Tl2Ag3(PO4)3 (C2/c): theory against experiment

Volume
- calculated, r²SCAN: 12.85 Å³/atom
- lab: 13.16 Å³/atom (293 K, diffraction)